Computed values

Formula & Symmetry & Case & Functional & Remark & Result & lab value \\
\hline
LiC & Immm, No. 71 & - & PBEsol & - & unit-cell parameter a 3.573 Å; lattice parameter b 4.808 Å; c lattice constant 5.306 Å & a = 3.652, b = 4.831, c = 5.434 Å (diffraction, on the paper's own axes) \\
lonsdaleite (carbon) & - & (0001) facet, hydrogen-terminated film, 12.5 Å thick & HSE06@PBE & - & electron affinity (EA) 0.70 eV & - \\
In2AlP2Sb & Imm2 & (100) surface, 6.3 Å film & PET-OMat-S (machine-learned potential) & - & γ_surf 0.54 J m-2 & - \\
(11-20)-oriented HfZr surface & P-6m2, No. 187 & slab thickness = 9.7 Å & PBE & doubtful & mean density of states in a window of roughly ±0.2 eV centred on E_F 0.893 states/eV per atom & - \\
(110)-oriented rock salt lead monotelluride surface & - & slab thickness = 11.5 Å & PET-OMat-S (machine-learned potential) & - & γ_surf 0.34 J m-2 & - \\
TiGeO4 & Cmmm & (010) surface, 9.6 Å film & PBEsol & - & γ_surf 1.14 J m-2 & - \\
HfZrSiGeO8 & I-4m2 & - & PBE & - & formation energy per atom -2.80 eV/atom & - \\
(11-20)-oriented In3P2As surface & P3m1, No. 156 & slab thickness = 4.2 Å & LDA & - & γ_surf 0.61 J m-2 & - \\